RPBE gives orthorhombic NiPdCoMn (space group Pmm2) (+4.5% biaxial strain in the (001) plane) a mean density of states in a window of roughly ±0.2 eV centred on EF of 0.785 states/eV per atom, an average Fermi velocity of 3.043 10⁵ m/s, an electron spin polarization in an energy window around EF of -51.37 % and a largest local magnetic moment (spin contribution) of 3.422 Bohr magnetons. MS2 predicts that hexagonal AgMgP₂ (space group P-6m2) (at 6 GPa) has a mean density of states in a window of roughly ±0.2 eV centred on EF of 0.348 states/eV per atom and an average Fermi velocity of 8.175 10⁵ m/s. DFT (r2SCAN) gives ScNbNi2 (space group Pm) (+3% uniaxial strain along [001]) a mean density of states in a window of roughly ±0.2 eV centred on EF of 0.657 states/eV per atom and an average Fermi velocity of 2.231 10⁵ m/s. DFT (r2SCAN) predicts that cubic PtMoSi (space group F-43m) has a mean density of states in a window of roughly ±0.2 eV centred on EF of 1.253 states/eV per atom and an average Fermi velocity of 2.407 10⁵ m/s. DFT-LDA predicts that hcp Ag (space group P6₃/mmc) has a mean density of states in a window of roughly ±0.2 eV centred on EF of 0.285 states/eV per atom, an average Fermi velocity of 13.40 10⁵ m/s, an isotropically averaged Drude plasma energy of 8.890 eV, a Drude plasma frequency for light polarized in the basal plane of 8.914 eV, an intraband plasma frequency ωp (E ∥ c) of 8.842 eV and a bulk resistivity × MFP, directional mean of 8.618 10⁻¹⁶ Ω m². In experiments on Ag (Fm-3m), the plasma energy is 9.17 eV (Drude fit to measured dielectric function) and the plasma energy is 9.01 eV (Drude fit by eye to infrared optical constants). In experiments on Ag (phase not stated), the plasma energy is 9.01 eV (Drude fit to measurements, epsilon infinity taken as 1). DFT-LDA predicts that C15 HfV2 (space group Fd-3m) (+1% biaxial strain in the (001) plane) has a mean density of states in a window of roughly ±0.2 eV centred on EF of 2.048 states/eV per atom. DFT (PBEsol) gives B2 SiRu a mean density of states in a window of roughly ±0.2 eV centred on EF of 0.144 states/eV per atom. DFT (PBEsol) predicts that hexagonal TaHfN₂ (space group P-6m2) (on the lattice of HfWN2) has a mean density of states in a window of roughly ±0.2 eV centred on EF of 0.436 states/eV per atom and an average Fermi velocity of 3.952 10⁵ m/s. DFT (r2SCAN) predicts that orthorhombic AuIn₂Sb₃ (space group Imm2) has a mean density of states in a window of roughly ±0.2 eV centred on EF of 0.421 states/eV per atom. DFT (r2SCAN) gives tetragonal NbZrBa₂O₆ (space group P4/mmm) a mean density of states in a window of roughly ±0.2 eV centred on EF of 0.263 states/eV per atom. DFT-LDA predicts that Se (space group Pm-3m) has a mean density of states in a window of roughly ±0.2 eV centred on EF of 0.492 states/eV per atom and an average Fermi velocity of 16.08 10⁵ m/s. DFT-LDA gives TaGe (space group F-43m) a mean density of states in a window of roughly ±0.2 eV centred on EF of 0.845 states/eV per atom, an average Fermi velocity of 3.774 10⁵ m/s, an elastic modulus C11 of 116.7 GPa, an elastic modulus C12 of 106.1 GPa and an elastic modulus C44 of -17.93 GPa. DFT (PBEsol) predicts that NiAs-type SnCu (space group P63/mmc) (-4.5% uniaxial strain along [0001]) has a mean density of states in a window of roughly ±0.2 eV centred on EF of 0.311 states/eV per atom, an average Fermi velocity of 11.86 10⁵ m/s and a uniaxial tensile stress (negative in compression) of -8.279 GPa. DFT (PBE) predicts that rocksalt ZrN (space group Fm-3m) has a mean density of states in a window of roughly ±0.2 eV centred on EF of 0.342 states/eV per atom, an average Fermi velocity of 9.990 10⁵ m/s, a modulus of rigidity (Hill average) of 147.1 GPa, a Young's modulus (Voigt–Reuss–Hill average) of 369.0 GPa, an elastic modulus C11 of 524.7 GPa and an elastic modulus C12 of 112.3 GPa. As measured, it has a shear modulus of 153 GPa (rock salt, average shear modulus), a Young's modulus of 392 GPa (polycrystal, sound velocity), a C11 of 471 GPa (295 K, neutron scattering) and a C12 of 88 GPa (295 K, neutron scattering). DFT (r2SCAN) predicts that orthorhombic WTa₃N₄ (space group Imm2) has a mean density of states in a window of roughly ±0.2 eV centred on EF of 0.276 states/eV per atom. r²SCAN+rVV10 predicts that tetragonal Ti₂CS₂ (space group I4/mmm) (+0.5% biaxial strain in the (001) plane) (remark: doubtful) has a mean density of states in a window of roughly ±0.2 eV centred on EF of 0.207 states/eV per atom. DFT-LDA gives orthorhombic Cd₃SiTe (space group Pmmm) (remark: doubtful) a mean density of states in a window of roughly ±0.2 eV centred on EF of 0.289 states/eV per atom. DFT (r2SCAN) gives cubic TiC (space group Fm-3m) (on the lattice of HfC) a mean density of states in a window of roughly ±0.2 eV centred on EF of 0.146 states/eV per atom. DFT (PBE) gives cubic TiN (space group Fm-3m) (on the lattice of ZrN) a mean density of states in a window of roughly ±0.2 eV centred on EF of 0.612 states/eV per atom, an average Fermi velocity of 5.279 10⁵ m/s, a modulus of rigidity (Hill average) of 75.24 GPa, a Young's modulus (Voigt–Reuss–Hill average) of 171.9 GPa, an elastic modulus C11 of 128.4 GPa and an elastic modulus C12 of 55.82 GPa. Experiment gives unstrained TiN (NaCl type, Fm-3m) a Young's modulus of 390 GPa. Experiment gives unstrained TiN (cubic, Fm-3m) a shear modulus of 192 GPa. DFT-LDA predicts that rocksalt ZnTe has a mean density of states in a window of roughly ±0.2 eV centred on EF of 0.529 states/eV per atom and an average Fermi velocity of 6.355 10⁵ m/s. DFT (PBEsol) predicts that an atomically thin sheet of MoCoS₂Se₂ (-3% uniaxial strain in its plane, at right angles to a shortest lattice vector) has a mean density of states in a window of roughly ±0.2 eV centred on EF of 0.606 states/eV per atom, an electron spin polarization in an energy window around EF of 53.66 % and a largest local magnetic moment (spin contribution) of 0.691 Bohr magnetons. DFT (r2SCAN) gives Hf4Al2CN (space group P-3m1) a mean density of states in a window of roughly ±0.2 eV centred on EF of 0.344 states/eV per atom. DFT (PBE) gives tetragonal SrBaSi₄ (space group I-4m2) (-0.75% biaxial strain in the (001) plane) a mean density of states in a window of roughly ±0.2 eV centred on EF of 0.287 states/eV per atom. DFT (PBEsol) gives Hf2ZrNbN4 (space group Cmmm) (-4.5% uniaxial strain along [001]) a mean density of states in a window of roughly ±0.2 eV centred on EF of 0.337 states/eV per atom, an E_strain of 28.01 meV atom⁻¹ and a uniaxial tensile stress (negative in compression) of -17.99 GPa. DFT (PBE) predicts that tetragonal BiLa₂ (space group I4/mmm) (+2.25% biaxial strain in the (001) plane) has a mean density of states in a window of roughly ±0.2 eV centred on EF of 1.384 states/eV per atom. DFT (PBEsol) gives GaAlCO (space group P3m1) (+3.6% uniaxial strain along [0001], other dimensions held) a mean density of states in a window of roughly ±0.2 eV centred on EF of 0.091 states/eV per atom, an E_strain of 4.705 meV atom⁻¹ and a uniaxial tensile stress (negative in compression) of 3.453 GPa. optB88-vdW predicts that tetragonal Al₄CuRu (space group I422) has a mean density of states in a window of roughly ±0.2 eV centred on EF of 0.517 states/eV per atom. DFT (PBEsol) gives orthorhombic AlCo₂IrTi₂ (space group Amm2) (-0.75% biaxial strain in the (100) plane) a mean density of states in a window of roughly ±0.2 eV centred on EF of 0.750 states/eV per atom, an E_strain of 1.304 meV atom⁻¹ and an average in-plane stress (tensile positive) of -1.809 GPa. rev-vdW-DF2 predicts that hexagonal ReVS₂Te₂ (space group P-6m2) has a mean density of states in a window of roughly ±0.2 eV centred on EF of 0.710 states/eV per atom. DFT (PBEsol) predicts that rhombohedral NbCrCSi (space group R3m) (-2% biaxial strain in the (0001) plane) has a mean density of states in a window of roughly ±0.2 eV centred on EF of 0.937 states/eV per atom, an average Fermi velocity of 2.651 10⁵ m/s, an E_strain of 9.342 meV atom⁻¹ and an average in-plane stress (tensile positive) of -6.154 GPa. AM05 predicts that Nb2CN (space group P4/mmm) (+1% biaxial strain in the (001) plane) has a mean density of states in a window of roughly ±0.2 eV centred on EF of 0.448 states/eV per atom and an average Fermi velocity of 7.874 10⁵ m/s. optB88-vdW predicts that cubic RuSi₂ (space group Fm-3m) (on the lattice of CoSi2) has a mean density of states in a window of roughly ±0.2 eV centred on EF of 0.609 states/eV per atom and an average Fermi velocity of 6.506 10⁵ m/s.